Simulation summary

NiWB in Pnma, orthorhombic by r2SCAN -> average volume per atom 10.2 Å³ per atom
Al2Mn in I4/mmm, tetragonal by r2SCAN -> average volume per atom 14.1 Å³ per atom
KY2Ge2Te2 in R-3m by r²SCAN+rVV10 -> average volume per atom 28.6 Å³ per atom
NbCr2FeMgLiO8 in C2/m, monoclinic by r2SCAN -> average volume per atom 10.8 Å³ per atom
Nb15GdC16 in Im-3m, cubic by r2SCAN -> average volume per atom 11.5 Å³ per atom
pretulite (ScPO4) by r2SCAN -> average volume per atom 10.5 Å³ per atom [expt.: volume = 10.50 Å³/atom (diffraction)]
OsPr6Br10 in P-1, triclinic by r²SCAN+rVV10 -> average volume per atom 34.4 Å³ per atom
Cu2Pd2Y5 in I4/mmm, tetragonal by r2SCAN -> average volume per atom 22.4 Å³ per atom
ThSc2KTe2 in P4/mmm, tetragonal by r2SCAN -> average volume per atom 28.6 Å³ per atom
Au5Pd12La2 in R-3m, rhombohedral by r2SCAN -> average volume per atom 17.9 Å³ per atom
Sn2Ti3CsSb3 in P6/mmm, hexagonal by r²SCAN+rVV10 -> average volume per atom 26.5 Å³ per atom
Cd2SeS in I41/amd by r²SCAN+rVV10 -> average volume per atom 21.3 Å³ per atom
Al2Ga2Zn15HgS16Cl12 in P2, monoclinic by r²SCAN+rVV10 -> average volume per atom 21.7 Å³ per atom
Ba2Sr2CdSc2HfO8Te2 in I-4m2 by r2SCAN -> average volume per atom 18.3 Å³ per atom
V11BiSr18O48 in Cm, monoclinic by r2SCAN -> average volume per atom 14.3 Å³ per atom
CaSr4Si2Sb in I4/mcm, tetragonal by r2SCAN -> average volume per atom 32.3 Å³ per atom
InYS2 in C2/m, monoclinic by r²SCAN+rVV10 -> average volume per atom 26.2 Å³ per atom
MgSO4 in I4_1/amd, tetragonal by r2SCAN -> average volume per atom 10.2 Å³ per atom [expt.: MgSO4 (Pnma): volume = 11.39 Å³/atom (300 K, diffraction)]
Al2Os3Hf2 in I4/mmm, tetragonal by r2SCAN -> average volume per atom 15.7 Å³ per atom
Sc5TlO8 in C2/m, monoclinic by r2SCAN -> average volume per atom 13.7 Å³ per atom
Mg4Te3Se in R32, rhombohedral by r²SCAN+rVV10 -> average volume per atom 38.9 Å³ per atom
Pd7Fe2 in C2/m, monoclinic by r2SCAN -> average volume per atom 14.5 Å³ per atom
CsTh2TeSe2 in P-3m1 by r2SCAN -> average volume per atom 33.6 Å³ per atom
Fe12NaAs6 in P-31m, trigonal by r2SCAN -> average volume per atom 15.0 Å³ per atom
Ga2MgTeSe3 in P1, triclinic by r²SCAN+rVV10 -> average volume per atom 26.8 Å³ per atom
V2RhScO8 in Pnnm, orthorhombic by r²SCAN+U -> average volume per atom 12.4 Å³ per atom
TiZrSr2N4 in P4/nmm, tetragonal by r2SCAN -> average volume per atom 15.7 Å³ per atom
TiMnO4 in Cmmm, orthorhombic by r²SCAN+U -> average volume per atom 9.9 Å³ per atom
AgAu6Sc7O14 in P63/m by r2SCAN -> average volume per atom 13.8 Å³ per atom
AlYLiPN4 in I-4, tetragonal by r2SCAN -> average volume per atom 10.7 Å³ per atom
NbHf3N4 in I4/mmm, tetragonal by PBEsol -> average volume per atom 11.2 Å³ per atom
V2HfBaO8 in C2/m, monoclinic by r2SCAN -> average volume per atom 16.3 Å³ per atom